barium manganese arsenide (I4/mmm, No. 139) | AM05 (remark: not the ground state) | DOS within ~0.2 eV of EF 0.757 states/eV per atom | spin polarization ratio near the Fermi energy -18.12 % | highest spin moment of any atom 2.009 μB [observed: ordered moment = 3.88 μB (tetragonal ThCr2Si2-type, for Mn, 10 K, neutron powder diffraction)]
hexagonal cesium cadmium bromide(10-10) slab, 19.8 Å slab | r2SCAN | surface energy γ 0.10 J m-2
MgZn2-type ZrRe2, neutral Re vacancy (site 2 of 2), supercell of 36 atoms, under zirconium-rich conditions | rSCAN (remark: doubtful: it includes the strain energy of another functional's geometry) | E_form 2.85 eV
dicalcium nitride (R-3m, No. 166) | PBEsol | DOS within ~0.2 eV of EF 0.300 states/eV per atom | average vF 4.589 10⁵ m/s
GeSb2Se4, neutral Ge vacancy in a sheet, 28-atom host supercell | LDA (remark: doubtful) | total spin magnetic moment of the cell 0.140 μB | highest spin moment of any atom 0.016 μB
Zn3S2Se(010) slab (Cc, No. 9), 5.7 Å slab | PBE+D3 | E_vac − E_VBM 5.86 eV
ordered Hf0.5Ti0.5Ge0.5Si1.5 (C2, No. 5) | SevenNet-l3i5 (machine-learned potential) | volume per atom 15.6 Å³/atom
ordered In0.5Ga0.5Se0.5Te0.5 (R3m, No. 160) | PBE+D3 | C13 10.99 GPa | C33 35.12 GPa | C44 9.84 GPa | isotropic Poisson ratio (VRH) 0.254
alpha-iron(001) slab, 9.9 Å slab | PBE | DOS within ~0.2 eV of EF 1.115 states/eV per atom | spin polarization ratio near the Fermi energy -18.29 % | highest spin moment of any atom 2.937 μB
ordered In0.5Al1.5O3 (R3, No. 146), Ga-on-Al substitution (site 2 of 3), 1-in-12 replacement | PBE | lattice constant a 5.020 Å | c 13.47 Å | avg. dopant–NN distance (6 neighbors) 2.018 Å | relative change in volume per atom 0.701 %
ordered Sn0.5Si0.5O2(100) slab (P-42_1m, No. 113), 9.1 Å slab | PBEsol+D3(BJ) | E_vac − E_CBM 5.30 eV
NbW2MoSe8 (P-6m2, No. 187), neutral Se-on-W antisite, 36-atom host supercell | r2SCAN+D3(BJ) | DOS within ~0.4 eV of EF 0.281 states/eV per atom